Calculated properties

1. calcium zirconate (CaZrO$_3$) [R$\bar{3}$]: rigid-ion Morse (force field) volume 13.9 Å³/atom [experiment: CaZrO3 (Pm-3m): volume = 12.99 Å³/atom (diffraction)]
2. zinc-blende mercury selenide: B3PW91 calculated band gap 0.00 eV [experiment: band gap = 0.0 eV (zero-gap material)]
3. Ru3Zn [P-6m2], +2% biaxial strain in the (10-10) plane, other dimensions held: PET-OMat-S (machine-learned potential) lowest optical phonon at the zone centre (negative if imaginary) 80.35 cm⁻¹
4. intermetallic CaCuAl [I4/mmm]: DFT-PBEsol density of states within about 0.2 eV of the Fermi level 0.363 states/eV per atom, shear modulus (Hill average) 33.96 GPa, Young's modulus (Hill average) 83.79 GPa, Drude plasma energy (mean over directions) 4.176 eV, Drude plasma energy (in the basal plane) 4.969 eV, Drude plasma energy (along c) 1.715 eV
5. calcium nickel aluminum silicide CaNiAlSi$_2$ [I$\bar{4}$m2]: DFT-PBEsol formation energy -0.55 eV/atom
6. intermetallic CrCu$_4$In [F$\bar{4}$3m]: DFT-r2SCAN formation energy 0.02 eV/atom
7. TlSe-type In$_{0.5}$Ga$_{0.5}$Te, (110) in-plane biaxial strain of +2%, no out-of-plane cell relaxation: HISS calculated smallest direct gap 0.471 eV, energy relative to the unstrained cell 5.052 meV/atom, mean in-plane stress, positive in tension 1.249 GPa
8. KHgInBr6 [P312]: DFT-r2SCAN (remark: doubtful) hole mass (harmonic mean over directions) 2.751 m_e
9. SrO [Pm-3m]: DFT-HSE06 calculated smallest direct gap 4.302 eV [experiment: SrO (NaCl structure, Fm-3m): smallest direct gap = 5.79 eV (2 K, at X)]
10. TaAs2 [P-1]: DFT-PBEsol shear modulus (Hill average) 104.3 GPa, Young's modulus (Hill average) 253.0 GPa, Poisson's ratio (Hill average) 0.213, longitudinal speed of sound in a polycrystal 5.258 km/s, transverse speed of sound in a polycrystal 3.174 km/s, elastic Debye temperature 401.0 K
11. Sc2ZnO4 [R3m]: rigid-ion Morse (force field) (remark: without LO-TO splitting) highest zone-center phonon 882 cm-1
12. Hf2Ge [I4/mcm], -2% biaxial strain in the (001) plane: DFT-HSE06 calculated band gap 0.00 eV [experiment: unstrained Hf2Ge (I4/mcm): band gap = 0 eV (metallic, no gap)]
13. intermetallic Zn$_5$Ag [P4/mmm]: HISS calculated band gap 0.00 eV
14. intermetallic Pt$_2$NiIn [P4/mmm]: DFT-PBEsol volume 14.9 Å³/atom
15. As$_2$Ga$_4$PSb [Pmm2]: PBE0 calculated band gap 1.68 eV
16. intermetallic Ru$_2$CuZn [P4mm]: OFR2 density of states within about 0.2 eV of the Fermi level 0.497 states/eV per atom, mean Fermi velocity 4.437 10⁵ m/s
17. Hf3ZrS8 [P2/m]: DFT-r2SCAN density 5.482 g/cm³, mean distance to the nearest neighbour 2.518 Å, lattice constant b 3.701 Å, β of the conventional cell 90.03 °, mean distance from the S site to its 3 nearest neighbours 2.544 Å
18. intermetallic SrYAl$_4$ [I$\bar{4}$m2]: DFT (LDA) formation energy -0.31 eV/atom
19. beta-cristobalite silica [I$\bar{4}$2d], applied [110]–[001] shear of +3.6%: r2SCANh calculated band gap 7.37 eV [experiment: unstrained SiO2 (phase not stated): band gap = 9.0 eV (indirect)]
20. SrSiN2 [I-42d], on the lattice of SrGeN2: DFT-PBEsol lowest optical phonon at the zone centre (negative if imaginary) 110.3 cm⁻¹
21. MgLaCu2 [Fm-3m], +2.4% biaxial strain in the (111) plane: DFT-HSE06 (remark: without LO-TO splitting) highest zone-center phonon 226 cm-1
22. hafnium zirconium titanium nitride HfZr$_2$TiN$_4$ [Pmm2]: mBEEF density of states within about 0.2 eV of the Fermi level 0.362 states/eV per atom
23. intermetallic BaNi$_3$Zn$_2$ [P6/mmm]: LAK calculated band gap 0.00 eV
24. C15 Co$_2$Ti [Fd$\bar{3}$m], (110) in-plane biaxial strain of +3%, no out-of-plane cell relaxation: HSE12 density of states within about 0.2 eV of the Fermi level 0.704 states/eV per atom, energy relative to the unstrained cell 25.39 meV/atom, mean in-plane stress, positive in tension 12.98 GPa
25. SrZrF6 [Fm-3m]: DFT-HSE06 calculated smallest direct gap 9.353 eV
26. In2GaAs2Sb [Cm]: DFT-PBEsol lowest optical phonon at the zone centre (negative if imaginary) 43.14 cm⁻¹, mean lattice thermal conductivity at 300 K 10.03 W/(m K), mean lattice thermal conductivity at 300 K with a single isotope of each element 10.07 W/(m K)
27. intermetallic Ag$_4$AuSn [C2], -3.6% [001] uniaxial strain: DFT-r2SCAN (remark: without LO-TO splitting) highest zone-center phonon 163 cm-1
28. intermetallic Sc$_3$Ag$_2$Zn [P4/mmm]: DFT-r2SCAN (remark: without LO-TO splitting) highest zone-center phonon 209 cm-1
29. hafnium zirconium tin selenide HfZrSn$_2$Se$_8$ [I$\bar{4}$m2]: DFT (LDA) formation energy -0.65 eV/atom
30. titanium aluminide (TiAl) [P6$_3$/mmc]: DFT-PBEsol (remark: without LO-TO splitting) highest zone-center phonon 346 cm-1
31. RbK3Se2 [P-4m2]: DFT-HSE06 calculated band gap 2.85 eV
32. cesium neodymium oxide CsNdO$_2$ [R$\bar{3}$m], at 2 GPa: DFT-PBEsol lattice constant a 3.584 Å, density 6.872 g/cm³, mean distance to the nearest neighbour 2.530 Å [experiment: CsNdO2 (β-RbScO2 type, P-6m2) at ambient pressure: density = 6.28 g/cm³ (powder)]